First-principles data

When LaScPt2Zn [I-4m2] ((001) plane strained biaxially by +3%, remaining dimensions unchanged) is calculated with DFT (PBEsol), the computed band gap is 0.00 eV.
We ran hybrid DFT (HSE06) on beta-TeO3 ((0001) plane strained biaxially by +2.4%, remaining dimensions unchanged) and found that its computed band gap is 2.60 eV. Measurements on unstrained TeO3 (VF3-type rhombohedral (phase I, beta-TeO3), R-3c) find a band gap of 3.25 eV (powder).
We ran WC on Be2CdHgSe4 [I-4] and found that its computed band gap is 1.23 eV.
When Zn2As [P4/nmm] is calculated with rev-vdW-DF2, the computed band gap is 0.00 eV.
We ran DD-r²SCANH on Cs2RbRhCl6 [Fm-3m] (under +3% shear between [110] and [001]) and found that its computed band gap is 5.50 eV.
We ran HISS+SOC on CdSe [P2_1/m] (at 1.5 gigapascals) and found that its computed band gap is 1.35 eV. Experimentally, CdSe (P63mc) at ambient pressure has a band gap of 1.7 eV (300 K).
We ran HISS on Mg6NiPtPd4 [I4/mmm] and found that its computed band gap is 0.00 eV.
When Sr2Au2PAs [P-6m2] is calculated with hybrid DFT (HSE06), the computed band gap is 0.00 eV.
We ran DD-RSH-CAM on CdSiN2 [I-42d] and found that its computed band gap is 3.38 eV.
We ran HISS on Be3ZnSe4 [P-43m] and found that its computed band gap is 3.93 eV.
When TiRu2P2 [I4/mmm] is calculated with rSCAN, the computed band gap is 0.00 eV.
When Cd4SiGeO8 [F-43m] is calculated with r²SCAN+D3(BJ), the computed band gap is 1.54 eV.
We ran ωB97X on RbCdCl3 [P6_3/mmc] (-0.75% (10-10) biaxial strain) and found that its computed band gap is 9.70 eV.
We ran v2-sregTM on SrAgGaN [P4/nmm] (in the unit cell of SrCuGaN) and found that its computed band gap is 0.00 eV.
We ran DFT (r2SCAN) on Li4NI [R-3m] (in the unit cell of Li4NBr) and found that its computed band gap is 2.02 eV.
We ran hybrid DFT (HSE06) on Ta2VGe6 [C222] and found that its computed band gap is 0.00 eV.
We ran LDA (VWN) on TiRuZnSn [I-4m2] and found that its computed band gap is 0.00 eV.
We ran hybrid DFT (HSE06) on V6RuPd [Pm-3] and found that its computed band gap is 0.00 eV.
We ran rVV10 on 3R-TaSe2 (under +1.5% shear between [1-100] and [11-20]) and found that its computed band gap is 0.00 eV. Experimentally, unstrained TaSe2 (R3m) has a band gap of 0 eV (a metal, no gap).
We ran rMS-RPBEl on InAl3N3Sb [Pm] and found that its computed band gap is 0.00 eV.
We ran DFT (r2SCAN) on ScGaAlN3 [I4mm] (uniaxially strained by +0.8% along [001]) and found that its computed band gap is 1.24 eV.
When Ti3Se2 [I4/mmm] (in the unit cell of Hf3Se2) is calculated with HISS, the computed band gap is 0.00 eV.
When Ta3MoSi2 [Cmmm] is calculated with hybrid DFT (HSE06), the computed band gap is 0.00 eV.
When NaBa2AgBr6 [R3] (at 0.5 gigapascals) is calculated with DD-r²SCANH, the computed band gap is 5.88 eV.
When BaAg2ZnSn [Imm2] is calculated with hybrid DFT (HSE06), the computed band gap is 0.00 eV.
When Ti5Zr [P-62m] is calculated with HSEsol+SOC, the computed band gap is 0.00 eV.
When BaAgSn [P4/nmm] is calculated with hybrid DFT (HSE06), the computed band gap is 0.00 eV.
When Zr3N2 [R-3m] (at 4.5 GPa) is calculated with hybrid DFT (HSE06), the computed band gap is 0.00 eV.
We ran DFT (r2SCAN) on wurtzite BAs [P63mc] (+0.5% biaxial strain in the (10-10) plane) and found that its computed band gap is 1.26 eV. In the lab, unstrained BAs (zincblende, F-43m) shows a band gap of 1.82 eV.
When W2TaAl3 [Cmmm] is calculated with hybrid DFT (HSE06), the computed band gap is 0.00 eV.
When Hf3InN [Pm-3m] (in the unit cell of Ti3InN) is calculated with mTASK, the computed band gap is 0.00 eV.
We ran HISS+SOC on Mg2Zn2SSe3 [R3m] (on the lattice of Cd2Zn2SSe3) and found that its computed band gap is 2.85 eV.